DFT results

monoclinic ReW2S4Se2 [#8] was studied in r2SCAN+D3(BJ), where its shortest distance from S to its first shell of neighbours equals 2.374 Å and its longest distance from S to its first shell of neighbours equals 2.414 Å.

rhombohedral GaIn6P2Sb5 [#160] (P = 1.5 GPa) was studied in r²SCAN, where its volume equals 30.7 Å³ per atom.

orthorhombic Cd5FeZr6 [#71] was studied in SevenNet-l3i5 (machine-learned potential) (remark: without LO-TO splitting), where its highest zone-center phonon equals 180 cm⁻¹.

Within MS-PBEl, La3Mn2N3P2 [I4/mmm] is found to have a magnetic moment of 0.37 μB per atom.

orthorhombic Pd3Ti3GeSi2 [#44] was studied in r²SCAN (remark: doubtful), where its electron effective mass equals 1.18 electron masses.

cubic Ir7Cu [#225] ((001) in-plane biaxial strain of -3%) was studied in LDA, where its calculated band gap equals 0.00 eV.

monoclinic VTi3B4 [#8] (under uniaxial strain of +1.5% in the [100] direction, other dimensions fixed) was studied in optB88-vdW, where its density of states within about 0.2 eV of the Fermi level equals 0.499 states/eV per atom.

Within rSCAN, hexagonal AuMgP [#194] (P = 12 GPa) is found to have a density of states within about 0.2 eV of the Fermi level of 0.091 states/eV per atom.

Within r²SCAN, trigonal Cu2MgBaP2 [#164] ((10-10) in-plane biaxial strain of -1.5%) is found to have a lattice constant c of 7.709 Å, a density of 5.296 g/cm³, a mean distance to the nearest neighbour of 2.556 Å, a shortest distance from Cu to its first shell of neighbours of 2.355 Å, a longest distance from Cu to its first shell of neighbours of 2.378 Å and a strain normal to the (10-10) plane of 1.107 %.

Within r²SCAN, Ba3GaAlSn2 [Imm2] is found to have a volume of 35.5 Å³ per atom.

rhombohedral Zn3Pb2Se3Te2 [#160] (P = 1 GPa) was studied in r²SCAN, where its lattice constant a equals 4.157 Å, its lattice constant c equals 60.10 Å, its density equals 6.109 g/cm³, its mean distance to the nearest neighbour equals 2.612 Å and its mean distance from the Pb site to its 4 nearest neighbours equals 3.013 Å.

orthorhombic CuMnSc2Si4 [#38] was studied in r²SCAN, where its density of states within about 0.2 eV of the Fermi level equals 0.417 states/eV per atom, its spin polarisation near the Fermi level equals -18.80 % and its largest spin moment on one atom equals 2.293 μB.

Within PET-OMAD-S (machine-learned potential), In2AlP3 [C2/m] (+2.25% biaxial strain in the (001) plane) is found to have a volume of 19.7 Å³ per atom.

cubic NiTi4InSe8 [#216] (same cell size and shape as InCr4NiSe8) was studied in r²SCAN (remark: doubtful), where its magnetic moment equals 0.20 μB per atom.

rhombohedral GdSiO [#166] was studied in SCAN0, where its magnetic moment equals 2.33 μB per atom.

orthorhombic Ni4PtPd2Fe [#47] (same cell size and shape as FeCo2PtNi4) was studied in BLYP, where its magnetic moment equals 0.76 μB per atom.

tetragonal ordered Mg0.5Zn0.5S [#115] was studied in evGW0@PBEsol, where its calculated band gap equals 4.22 eV.

Within PBEsol, Mg4Ge3Se5Te2 [R3m] is found to have an electron effective mass of 0.23 electron masses.

Within LDA, monoclinic SnAgGe2Te4 [#10] (under uniaxial strain of +1.5% in the [010] direction, other dimensions fixed) is found to have a density of states within about 0.2 eV of the Fermi level of 0.469 states/eV per atom.

cubic AlFeMnV [#216] was studied in PBEsol, where its elastic constant C12 equals 151.6 GPa, its elastic constant C44 equals 139.3 GPa, its largest spin moment on one atom equals 0.804 μB, its Poisson's ratio (Hill average) equals 0.263, its longitudinal speed of sound in a polycrystal equals 7.608 km/s and its transverse speed of sound in a polycrystal equals 4.316 km/s.

Hf3Fe2Ni [I4/mmm] (I4/mmm order with 67% unlike pairs) was studied in HSE06 (remark: doubtful: it includes the strain energy of another functional's geometry), where its formation energy equals 0.01 eV per atom.

rhombohedral Al3Sc2BN6 [#146] was studied in PBEsol, where its hole mass (harmonic mean over directions) equals 3.088 m_e.

tetragonal IrFe6Hf [#123] (same cell size and shape as VFe6Ir) was studied in WC, where its density of states within about 0.2 eV of the Fermi level equals 0.811 states/eV per atom, its spin polarisation near the Fermi level equals -3.15 %, its largest spin moment on one atom equals 2.432 μB and its orbital moment of the most magnetic element equals 0.081 μB.

Within PET-OMAD-S (machine-learned potential), tetragonal Cu3Nb4 [#139] (remark: without LO-TO splitting) is found to have a highest zone-center phonon of 236 cm⁻¹.

tetragonal SnPb4S4Te [#107] (-0.5% [100] uniaxial strain) was studied in PBEsol, where its electron effective mass equals 0.17 electron masses.

CsNaLiSb [P21/m] was studied in DD-r2SCANH, where its calculated band gap equals 1.74 eV.

orthorhombic YBa4SbO8 [#65] was studied in GW (G0W0 from HSE06), where its calculated smallest direct gap equals 5.335 eV.

Np3Se4 [I-43d] was studied in PBEsol, where its volume equals 22.3 Å³ per atom. In experiments on it, the volume is 24.56 Å³/atom (diffraction).

cubic TlBaO3 [#221] was studied in r²SCAN, where its volume equals 15.8 Å³ per atom.

Within r2SCAN+rVV10+SOC, monoclinic C4H10F4SiS2 [#14] is found to have a volume of 9.7 Å³ per atom.

trigonal GeC [#156] was studied in PBEsol, where its volume equals 11.9 Å³ per atom.

Within r²SCAN, rhombohedral ordered Si0.375Ge0.625 [#160] is found to have a volume of 21.7 Å³ per atom.